Computed values

Compound  Symmetry  System  Method  Remark  Result  measured
LiCuHBr  R3m  -  PBE0  -  theoretical energy gap 4.47 eV  -
PbAlAg6  No. 25  -  LDA  -  theoretical energy gap 0.00 eV  -
ZnBa2N2  No. 139  -  PBEsol  -  atomic volume 21.8 A^3/atom  volume = 22.51 Å³/atom (diffraction)
ZrHfAl4C5  No. 160  -  PBEsol  -  length of lattice vector a 3.321 angstrom; lattice parameter c 40.75 angstrom; mass density 5.602 g/cm3; nearest-neighbor distance averaged over all atoms 2.080 angstrom; shortest Hf nearest-neighbour distance 2.320 angstrom; distance from Hf to its farthest first-shell neighbor 2.350 angstrom  -
Ru5Hf2N7  No. 12  -  PBE  -  atomic volume 10.3 A^3/atom  -
Sn2Ni9Gd  No. 127  -  PBE+U  -  magnetic moment per atom 0.57 Bohr magnetons per atom  -
AlSc3N4  No. 215  ε_[110] = -0.75%, uniaxial  PBEsol  -  directional harmonic mean hole mass ⟨1/m_h*⟩⁻¹ 1.922 m_e; E(ε) − E(0) 0.345 meV per atom; σ_uniaxial (tensile > 0) -1.082 GPa  -
zincite (ZnO)  -  -  PBE+D3(BJ)  without LO-TO splitting  highest optical phonon frequency at Γ 531 1/cm  highest zone-centre phonon = 552 cm⁻¹ (the silent B1 mode, at 10 K, by inelastic neutron scattering, on a single crystal)
NbTaV2Se8  No. 12  -  optB88-vdW  -  atomic volume 21.1 A^3/atom  -
TiZr2HfO8  No. 21  ε_[001] = -0.8%, uniaxial  r2SCAN  -  E(ε) − E(0) 0.359 meV per atom; σ_uniaxial (tensile > 0) -1.051 GPa  -
SiGe  No. 156  -  GFN1-xTB (tight binding)  -  θ_D from elastic constants 380.1 K  -
Co3Al3Nb2  No. 115  -  PBEsol  doubtful  maximum local spin moment 0.674 μB  -